First-principles data

| Compound | Symmetry | Case | observed | Theory | Remark | Result |
|---|---|---|---|---|---|---|
| SrMg₂H₆ | P3̄1m, #162 | Ca at the Mg position, 1 of 6 replaced | - | CAM-B3LYP | - | computed largest energy gap near the Fermi level 7.087 eV; computed occupied-unoccupied gap 7.087 eV |
| SrIrNiZn | - | (11-20) film, roughly 8 Å in thickness, outermost Ir sites occupied by Pt | - | DFT (PBEsol) | - | WF 3.82 eV |
| NbVP | P31m, #157 | W at the vanadium position, 1 of 9 replaced | - | HSE06 hybrid DFT | - | near-Fermi-level density of states (DOS, window half-width ≈ 0.4 eV) 0.343 states/eV per atom |
| Na₂CdGeSe₄ | I4̄, #82 | neutral Na-on-Cd antisite defect, 32-atom simulation cell | - | r2SCAN meta-GGA | - | cell spin magnetic moment 0.998 μ_B; largest single-site spin moment (m_max) 0.064 μ_B |
| RhIr₂Te₆ | C2/m, #12 | - | - | HSE06 hybrid DFT | - | near-Fermi-level density of states (DOS, window half-width ≈ 0.2 eV) 0.184 states/eV per atom |
| Si₂GeSn | P1, #1 | neutral Cu at an interstitial site, relative to the pure elements, supercell of 32 atoms | - | r2SCAN+SOC | doubtful: it includes the strain energy of another functional's geometry | E_form 1.25 eV |
| TiZr₂TaSe₈ | C2/m, #12 | Te at the Se position (site 1 of 4), 1 of 16 replaced | - | SevenNet-0 (machine-learned potential) | doubtful: it includes the strain energy of another functional's geometry | substitution energy E_sub 0.43 eV |
| Hg₂ZnTe₃(100) slab | I4̄m2, #119 | 4.5 Å slab | - | DFT (PBEsol) | - | ionization potential 5.02 eV |
| Ni2Si | - | (100) film, about 8 Å thick | - | HISS | - | near-Fermi-level density of states (DOS, window half-width ≈ 0.2 eV) 0.168 states/eV per atom |
| Y₃SeS₂ | P3̄m1, #164 | Hf at the Y position (next to 6 S), 1 of 12 replaced | - | r2SCAN meta-GGA | - | unit-cell parameter a 3.941 Å; cell parameter along the c axis 9.643 Å; average bond length at the dopant site (6 nearest neighbors) 2.670 Å; volume change per atom -1.786 % |
| Lu₅Ir₂ | C2/c, #15 | - | a = 15.062, b = 6.279, c = 7.073 Å (on the paper's own axes) | r2SCAN meta-GGA | - | unit-cell parameter a 15.12 Å; b-axis length 6.378 Å; cell parameter along the c axis 7.059 Å; calculated density 12.38 g/cm^3; mean distance to the closest neighbouring atom 2.743 Å; conventional-cell β 96.97 ° |
| Ti₄CrAlC₂ | P6̄m2, #187 | Mg at the Ti position (site 1 of 2), 6.25% Mg-doped | - | r2SCAN meta-GGA | - | near-Fermi-level density of states (DOS, window half-width ≈ 0.4 eV) 0.527 states/eV per atom; spin polarization near the Fermi level 16.09 %; cell spin magnetic moment 8.489 μ_B; largest single-site spin moment (m_max) 3.172 μ_B |
| SnGe₂Te₃ | P3m1, #156 | neutral vacant Ge site (site 1 of 2), relative to the pure elements, supercell of 24 atoms | - | mBEEF | doubtful: it includes the strain energy of another functional's geometry | E_form 0.06 eV |
| MgCN2 | R-3m | Cd substituting for Mg, 1 in 8 | - | r2SCAN+rVV10 | - | substitution energy E_sub 3.17 eV |
| Ba₂Ga₇Sn | C222, #21 | Ge at the Ga position (site 3 of 5), 1 of 21 replaced | - | DFT (PBEsol) | - | substitution energy E_sub 0.18 eV |
| HfZr₃Au₂(110) slab | P4mm, #99 | 9.2 Å slab | - | optB86b-vdW | - | WF 4.02 eV |
| Ba₈AuIn₂ | C2/m, #12 | - | - | vdW-DF2 | - | near-Fermi-level density of states (DOS, window half-width ≈ 0.4 eV) 0.979 states/eV per atom |
| Ag5Sn | Cmmm | (100) surface, 8.4 Å film | - | HSE12 | - | WF 4.24 eV |
| YScInN₃ | Imm2, #44 | neutral Sc-on-Y antisite defect, relative to the pure elements, supercell of 30 atoms | - | MACE-MPA-0 (machine-learned potential) | - | E_form -0.41 eV |
| Fr₂TaCl₆(111) slab | Fm3̄m, #225 | 18.0 Å slab | - | BLYP | doubtful: it includes the strain energy of another functional's geometry | γ_surf 0.01 J m-2 |
| Ag₃GaBi₃S₈ | R3̄m, #166 | neutral vacant Bi site, 30-atom simulation cell | - | DFT-LDA | - | near-Fermi-level density of states (DOS, window half-width ≈ 0.4 eV) 0.496 states/eV per atom |
| ZnSe (zinc selenide) | R3m, #160 | (112̄0)-oriented surface, 8.0 Å slab | ZnSe (F-43m): electron affinity = 4.09 eV (300 K) | DFT-LDA | - | electron affinity 3.92 eV |
| WCr2 | - | (10-10) film, about 8 Å thick | - | HSE06 hybrid DFT | - | computed E_gap 0.00 eV |
| AsSBr | P2₁/m, #11 | sheet, 2-layer slab | - | r2SCAN+D3(BJ)-ATM | - | cleavage energy 0.19 J m-2 |
| CsPbBr₃ (cesium lead bromide) | Cmcm, #63 | - | - | DFT (PBEsol) | - | θD from the mean sound velocity 114.5 K |
| Cd₅ZnS₂Se₄ | Cm, #8 | neutral vacant S site (site 1 of 2), 36-atom simulation cell | - | HSE06 hybrid DFT | - | computed largest energy gap near the Fermi level 2.288 eV; computed occupied-unoccupied gap 2.288 eV |
| 1T-platinum diselenide | - | Sn at the Pt position, 1 of 9 replaced | - | rev-vdW-DF2 | doubtful: it relaxed to a cell whose proportions differ from the given one's by over 8% | near-Fermi-level density of states (DOS, window half-width ≈ 0.4 eV) 0.270 states/eV per atom |
| YScNb₂O₈ | P2, #3 | - | - | r2SCAN meta-GGA | - | computed E_gap 4.03 eV |
| SiP₂O₇ (silicon pyrophosphate) | P2₁/c, #14 | Bi at the Si position, 1 of 4 replaced | - | BLYP | doubtful: it includes the strain energy of another functional's geometry | substitution energy E_sub 6.83 eV |
| PbZn₃S₄ | P4̄3m, #215 | Al at the Zn position, 1 of 12 replaced | - | HSE06 hybrid DFT | doubtful: it includes the strain energy of another functional's geometry | substitution energy E_sub 0.81 eV |
| Ti₅VC₂N₄ | Cm, #8 | Hf at the Ti position (site 4 of 5), 1 of 15 replaced | - | MACE-MPA-0 (machine-learned potential) | - | substitution energy E_sub 0.00 eV |
| TiMoCN | P3̄m1, #164 | - | - | HISS+SOC | - | near-Fermi-level density of states (DOS, window half-width ≈ 0.4 eV) 0.377 states/eV per atom |